According to GGA-PBEsol, Mg2Pb2SnS5 (space group R3m) has a volume per atom of 22.0 Å^3/atom. At the r2SCAN+rVV10 level, GeClBr (space group C2/m) shows a volume per atom of 28.9 Å^3/atom. According to HSE12s, BaMgAg₂V₂O₈ (space group P3̄, No. 147) (+0.75% uniaxial deformation along [11̄00]) has a volume per atom of 13.5 Å^3/atom. According to HISS, FrRbAg₂Te₂ (space group P3̄m1, No. 164) has a volume per atom of 37.0 Å^3/atom. At the GGA-PBEsol level, In₃Ga₂Al₂As₇ (space group I4̄m2, No. 119) shows a volume per atom of 25.0 Å^3/atom. At the GGA-PBEsol level, Ba₃SrN₄Cl₂ (space group P1, No. 1) shows a volume per atom of 21.8 Å^3/atom. At the PET-OMat-S (machine-learned potential) level, LaZn₂ (space group P6/mmm, No. 191) shows a volume per atom of 23.2 Å^3/atom. Measurements on LaZn2 (Imma) find a volume of 23.00 Å³/atom (diffraction). At the PET-OMAD-S+D3(BJ) (machine-learned potential) level, SrMg₂N₂ (space group P3̄m1, No. 164) (+2% (0001) biaxial strain) shows a volume per atom of 14.2 Å^3/atom.